Calculated properties

[PET-MAD-S 1.6 (machine-learned potential)] MgSe (P4_2/mnm), +2.25% shear strain between [001] and [110]: average lattice thermal conductivity at 300 K = 9.275 W m-1 K-1, lattice thermal conductivity perpendicular to the c axis at 300 K = 8.215 W m-1 K-1, lattice thermal conductivity κL along c at 300 K = 11.39 W m-1 K-1, average lattice thermal conductivity of the isotopically pure crystal at 300 K = 9.706 W m-1 K-1
[DFT (r2SCAN)] ZnMg3O4 (Pm-3m): average lattice thermal conductivity at 300 K = 26.13 W m-1 K-1, average lattice thermal conductivity of the isotopically pure crystal at 300 K = 27.28 W m-1 K-1
[DFT (r2SCAN)] LiZrRhGe (F-43m): average lattice thermal conductivity at 300 K = 16.84 W m-1 K-1, average lattice thermal conductivity of the isotopically pure crystal at 300 K = 18.34 W m-1 K-1
[PET-MAD-S 1.6 (machine-learned potential)] CdBeO2 (I-42d), at 6 GPa: average lattice thermal conductivity at 300 K = 7.926 W m-1 K-1, lattice thermal conductivity perpendicular to the c axis at 300 K = 8.623 W m-1 K-1, lattice thermal conductivity κL along c at 300 K = 6.530 W m-1 K-1, average lattice thermal conductivity of the isotopically pure crystal at 300 K = 8.078 W m-1 K-1
[PET-MAD-S 1.6 (machine-learned potential)] CuAu-ordered GaAlN2: average lattice thermal conductivity at 300 K = 145.2 W m-1 K-1, lattice thermal conductivity perpendicular to the c axis at 300 K = 159.6 W m-1 K-1, lattice thermal conductivity κL along c at 300 K = 116.2 W m-1 K-1, average lattice thermal conductivity of the isotopically pure crystal at 300 K = 155.2 W m-1 K-1
[DFT (r2SCAN)] Sn2GeSTe2 (P3m1) (remark: doubtful: two programs disagree under PBEsol): average lattice thermal conductivity at 300 K = 0.883 W m-1 K-1, lattice thermal conductivity perpendicular to the c axis at 300 K = 1.048 W m-1 K-1, lattice thermal conductivity κL along c at 300 K = 0.554 W m-1 K-1, average lattice thermal conductivity of the isotopically pure crystal at 300 K = 0.886 W m-1 K-1
[PET-OMAD-S (machine-learned potential)] AgO (I4_1/a): average lattice thermal conductivity at 300 K = 2.664 W m-1 K-1, lattice thermal conductivity perpendicular to the c axis at 300 K = 2.498 W m-1 K-1, lattice thermal conductivity κL along c at 300 K = 2.997 W m-1 K-1, average lattice thermal conductivity of the isotopically pure crystal at 300 K = 2.678 W m-1 K-1
[PET-OMat-S (machine-learned potential)] ferroelectric NbLiO3, +1.2% uniaxial strain along [0001]: average lattice thermal conductivity at 300 K = 3.287 W m-1 K-1, lattice thermal conductivity perpendicular to the c axis at 300 K = 3.038 W m-1 K-1, lattice thermal conductivity κL along c at 300 K = 3.787 W m-1 K-1, average lattice thermal conductivity of the isotopically pure crystal at 300 K = 3.291 W m-1 K-1 [lab value: unstrained NbLiO3 (R3c): thermal conductivity = 4.18 W/(m K), thermal conductivity = 4.5 W/(m K) (single crystal, in the basal plane, 300 K), thermal conductivity = 4.4 W/(m K) (single crystal, along c, 300 K)]
[PET-MAD-S 1.6 (machine-learned potential)] CaSrB4C4 (I422): average lattice thermal conductivity at 300 K = 19.12 W m-1 K-1, lattice thermal conductivity perpendicular to the c axis at 300 K = 24.50 W m-1 K-1, lattice thermal conductivity κL along c at 300 K = 8.357 W m-1 K-1, average lattice thermal conductivity of the isotopically pure crystal at 300 K = 21.17 W m-1 K-1
[DFT (r2SCAN)] ZnMgO2 (P-3m1), -0.5% uniaxial strain along [0001]: average lattice thermal conductivity at 300 K = 7.354 W m-1 K-1, lattice thermal conductivity perpendicular to the c axis at 300 K = 8.804 W m-1 K-1, lattice thermal conductivity κL along c at 300 K = 4.454 W m-1 K-1, average lattice thermal conductivity of the isotopically pure crystal at 300 K = 7.521 W m-1 K-1
[PET-OMAD-S (machine-learned potential)] ZnCd2S3 (Imm2): average lattice thermal conductivity at 300 K = 11.74 W m-1 K-1, average lattice thermal conductivity of the isotopically pure crystal at 300 K = 12.37 W m-1 K-1
[DFT (r2SCAN)] Hg2CdSe3 (P3m1) (remark: doubtful: two programs disagree under PBEsol): average lattice thermal conductivity at 300 K = 0.832 W m-1 K-1, lattice thermal conductivity perpendicular to the c axis at 300 K = 0.866 W m-1 K-1, lattice thermal conductivity κL along c at 300 K = 0.765 W m-1 K-1, average lattice thermal conductivity of the isotopically pure crystal at 300 K = 0.834 W m-1 K-1
[DFT (PBEsol)] AgPN2 (I-42d) (remark: doubtful: two programs disagree under PBEsol): average lattice thermal conductivity at 300 K = 12.55 W m-1 K-1, lattice thermal conductivity perpendicular to the c axis at 300 K = 11.87 W m-1 K-1, lattice thermal conductivity κL along c at 300 K = 13.90 W m-1 K-1, average lattice thermal conductivity of the isotopically pure crystal at 300 K = 12.60 W m-1 K-1
[PET-MAD-S 1.6 (machine-learned potential)] VNbY2O8 (I-4): average lattice thermal conductivity at 300 K = 4.143 W m-1 K-1, lattice thermal conductivity perpendicular to the c axis at 300 K = 4.856 W m-1 K-1, lattice thermal conductivity κL along c at 300 K = 2.717 W m-1 K-1, average lattice thermal conductivity of the isotopically pure crystal at 300 K = 4.144 W m-1 K-1
[PET-MAD-S 1.6 (machine-learned potential)] Si2N2O (Cmc2_1), -1.6% biaxial strain in the (100) plane: average lattice thermal conductivity at 300 K = 84.15 W m-1 K-1, average lattice thermal conductivity of the isotopically pure crystal at 300 K = 85.52 W m-1 K-1
[DFT (r2SCAN)] Ga7AlN8 (P3m1): average lattice thermal conductivity at 300 K = 136.5 W m-1 K-1, lattice thermal conductivity perpendicular to the c axis at 300 K = 135.1 W m-1 K-1, lattice thermal conductivity κL along c at 300 K = 139.3 W m-1 K-1, average lattice thermal conductivity of the isotopically pure crystal at 300 K = 147.5 W m-1 K-1
[PET-MAD-S 1.6+D3(BJ) (machine-learned potential)] SiSn (P6_3mc), at 2 GPa: average lattice thermal conductivity at 300 K = 49.86 W m-1 K-1, lattice thermal conductivity perpendicular to the c axis at 300 K = 48.79 W m-1 K-1, lattice thermal conductivity κL along c at 300 K = 52.01 W m-1 K-1, average lattice thermal conductivity of the isotopically pure crystal at 300 K = 57.72 W m-1 K-1
[DFT (PBEsol)] hexagonal delafossite CuScO2: average lattice thermal conductivity at 300 K = 16.92 W m-1 K-1, lattice thermal conductivity perpendicular to the c axis at 300 K = 14.91 W m-1 K-1, lattice thermal conductivity κL along c at 300 K = 20.96 W m-1 K-1, average lattice thermal conductivity of the isotopically pure crystal at 300 K = 17.20 W m-1 K-1
[DFT (r2SCAN)] CdLiKS2 (P3m1): average lattice thermal conductivity at 300 K = 2.650 W m-1 K-1, lattice thermal conductivity perpendicular to the c axis at 300 K = 2.978 W m-1 K-1, lattice thermal conductivity κL along c at 300 K = 1.993 W m-1 K-1, average lattice thermal conductivity of the isotopically pure crystal at 300 K = 2.673 W m-1 K-1
[PET-OMat-S (machine-learned potential)] zinc-blende InSb, +3% biaxial strain in the (111) plane: average lattice thermal conductivity at 300 K = 9.308 W m-1 K-1, lattice thermal conductivity perpendicular to the c axis at 300 K = 9.520 W m-1 K-1, lattice thermal conductivity κL along c at 300 K = 8.883 W m-1 K-1, average lattice thermal conductivity of the isotopically pure crystal at 300 K = 9.346 W m-1 K-1 [lab value: unstrained InSb (F-43m): thermal conductivity = 0.18 W/(cm K), or 18 W/(m K) (300 K), thermal conductivity = 0.17 W/(cm K) (273 K); unstrained InSb (cubic, F-43m): thermal conductivity = 0.17 W/(cm K) (300 K)]
[PET-MAD-S 1.6 (machine-learned potential)] GaZnAsS (R3m): average lattice thermal conductivity at 300 K = 19.11 W m-1 K-1, lattice thermal conductivity perpendicular to the c axis at 300 K = 18.94 W m-1 K-1, lattice thermal conductivity κL along c at 300 K = 19.45 W m-1 K-1, average lattice thermal conductivity of the isotopically pure crystal at 300 K = 19.68 W m-1 K-1
[DFT (PBEsol)] SnSiO4 (P-42_1m) (remark: doubtful: two programs disagree under PBEsol): average lattice thermal conductivity at 300 K = 14.68 W m-1 K-1, lattice thermal conductivity perpendicular to the c axis at 300 K = 13.13 W m-1 K-1, average lattice thermal conductivity of the isotopically pure crystal at 300 K = 15.06 W m-1 K-1
[PET-OMAD-S (machine-learned potential)] InGaAl2O6 (R-3), +0.5% uniaxial strain along [0001]: average lattice thermal conductivity at 300 K = 8.489 W m-1 K-1, lattice thermal conductivity perpendicular to the c axis at 300 K = 9.276 W m-1 K-1, lattice thermal conductivity κL along c at 300 K = 6.914 W m-1 K-1, average lattice thermal conductivity of the isotopically pure crystal at 300 K = 8.511 W m-1 K-1
[PET-MAD-S 1.6 (machine-learned potential)] Al4PN3 (P-43m): average lattice thermal conductivity at 300 K = 92.07 W m-1 K-1, average lattice thermal conductivity of the isotopically pure crystal at 300 K = 92.10 W m-1 K-1
[PET-MAD-S 1.6 (machine-learned potential)] Mg2BaAs2 (I4/mmm): average lattice thermal conductivity at 300 K = 2.922 W m-1 K-1, lattice thermal conductivity perpendicular to the c axis at 300 K = 3.687 W m-1 K-1, lattice thermal conductivity κL along c at 300 K = 1.393 W m-1 K-1, average lattice thermal conductivity of the isotopically pure crystal at 300 K = 3.074 W m-1 K-1
[PET-OMat-S+D3(BJ) (machine-learned potential)] AlGa2As3 (I-4m2): average lattice thermal conductivity at 300 K = 29.92 W m-1 K-1, lattice thermal conductivity perpendicular to the c axis at 300 K = 32.35 W m-1 K-1, lattice thermal conductivity κL along c at 300 K = 25.05 W m-1 K-1, average lattice thermal conductivity of the isotopically pure crystal at 300 K = 30.35 W m-1 K-1
[PET-OMAD-S (machine-learned potential)] BaZnO2 (R-3m), at 3 GPa: average lattice thermal conductivity at 300 K = 6.177 W m-1 K-1, lattice thermal conductivity perpendicular to the c axis at 300 K = 5.759 W m-1 K-1, lattice thermal conductivity κL along c at 300 K = 7.011 W m-1 K-1, average lattice thermal conductivity of the isotopically pure crystal at 300 K = 6.220 W m-1 K-1
[DFT (PBEsol)] Pb5Se4Te (Immm) (remark: doubtful): average lattice thermal conductivity at 300 K = 0.998 W m-1 K-1, average lattice thermal conductivity of the isotopically pure crystal at 300 K = 1.000 W m-1 K-1 [lab value: PbTe0.2Se0.8 (alloy, Fm-3m): thermal conductivity = 0.89 W/(m K) (295 K, less the electrons' part)]
[PET-OMAD-S (machine-learned potential)] CaF2 (Fm-3m): average lattice thermal conductivity at 300 K = 8.868 W m-1 K-1, average lattice thermal conductivity of the isotopically pure crystal at 300 K = 8.912 W m-1 K-1 [lab value: thermal conductivity = 10 W/(m K) (300 K)]
[DFT (r2SCAN)] LiTaOsPb (F-43m): average lattice thermal conductivity at 300 K = 7.109 W m-1 K-1, average lattice thermal conductivity of the isotopically pure crystal at 300 K = 7.150 W m-1 K-1
[DFT (r2SCAN)] ZnLiSbO4 (I-4) (remark: doubtful: two programs disagree under PBEsol): average lattice thermal conductivity at 300 K = 7.651 W m-1 K-1, lattice thermal conductivity perpendicular to the c axis at 300 K = 5.381 W m-1 K-1, lattice thermal conductivity κL along c at 300 K = 12.19 W m-1 K-1, average lattice thermal conductivity of the isotopically pure crystal at 300 K = 7.722 W m-1 K-1
[DFT (r2SCAN)] ZnBeSeTe (Pmm2): average lattice thermal conductivity at 300 K = 18.73 W m-1 K-1, average lattice thermal conductivity of the isotopically pure crystal at 300 K = 20.26 W m-1 K-1